Computed values

Within r2SCAN+rVV10, sodium β-alumina (NaAl11O17) is found to have a formation energy of -3.3 eV per atom. When Ta2C (P-3m1) is measured, the formation enthalpy is -210 kJ/mol (298.15 K). Within DFT (PBEsol), anti-CdI2-type ditantalum carbide is found to have a formation energy of -0.7 eV per atom. As measured, IrGe (Pnma) has a formation enthalpy of -66.2 kJ/mol (by direct synthesis calorimetry). Within revTPSS, IrGe (Pnma) is found to have a formation energy of -0.3 eV per atom. pyrite-type osmium ditelluride was studied in DFT (PBE), where its formation energy equals 0.0 eV per atom. Within r2SCANh, EuAuSb (P63/mmc) is found to have a formation energy of -1.0 eV per atom. Dy3Ga5O12 (Ia-3d) was studied in RPBE, where its formation energy equals -2.4 eV per atom. CsYCdSe3 (Cmcm) was studied in r2SCAN0, where its formation energy equals -1.7 eV per atom. η-carbide-type Ti4Ni2O was studied in vdW-DF-cx, where its formation energy equals -1.1 eV per atom. In the lab, NbI5 (phase not stated) shows a formation enthalpy of -268.6 kJ/mol (298 K). niobium(V) iodide (P-1) was studied in rVV10, where its formation energy equals -0.4 eV per atom. As measured, CsH (Fm-3m) has a formation enthalpy of -54.2 kJ/mol, or -0.281 eV/atom (rock-salt, 298 K). rock-salt CsH (Fm-3m) was studied in RPBE, where its formation energy equals -0.1 eV per atom. When ZrO2 (P21/c) is measured, the formation enthalpy is -1097 kJ/mol (298 K, NIST-JANAF thermochemical tables). Within r2SCAN+D4, monoclinic ZrO2 (P21/c) is found to have a formation energy of -3.8 eV per atom. Within PBE+U, MnPSe3 (R-3) is found to have a formation energy of -0.5 eV per atom. Within DFT (PBEsol), yttrium hexaboride (Pm-3m) is found to have a formation energy of -0.4 eV per atom. cubic caesium tin chloride was studied in rev-vdW-DF2, where its formation energy equals -1.6 eV per atom. Experiment gives RbBr (Fm-3m) a formation enthalpy of -394.6 kJ/mol (cubic, 298 K). rock-salt RbBr (Fm-3m) was studied in HSE06 hybrid DFT, where its formation energy equals -1.9 eV per atom. Within HSEsol, pyrochlore ytterbium dititanate is found to have a formation energy of -3.4 eV per atom. Within r2SCAN0, BaNd2CuO5 (P4/mbm) is found to have a formation energy of -2.9 eV per atom. Measurements on ZnGeP2 (I-42d) find a formation enthalpy of -96.7 kJ/mol, or -0.251 eV/atom. chalcopyrite ZnGeP2 (I-42d) was studied in r2SCAN0, where its formation energy equals -0.3 eV per atom. Within DFT (PBE), Bi2I4O13 (P212121) is found to have a formation energy of -0.6 eV per atom. Within rev-vdW-DF2, elpasolite caesium silver bismuth bromide is found to have a formation energy of -1.2 eV per atom. Within B3LYP, Na2ZnGe2S6 (Cc) (remark: it relaxed far from the starting structure) is found to have a formation energy of -0.8 eV per atom. B1 ytterbium(II) telluride was studied in HSE06 hybrid DFT, where its formation energy equals -1.8 eV per atom. Experiment gives Ag7AsS6 (P213) a formation enthalpy of -201.9 kJ/mol (powder, 298 K, EMF with solid electrolyte). Ag7AsS6 (P213) was studied in OFR2, where its formation energy equals -0.1 eV per atom. When CuS (P63/mmc) is measured, the formation enthalpy is -53.1 kJ/mol (covellite, 298.15 K). Within B3LYP, covellite CuS (P63/mmc) is found to have a formation energy of -0.3 eV per atom.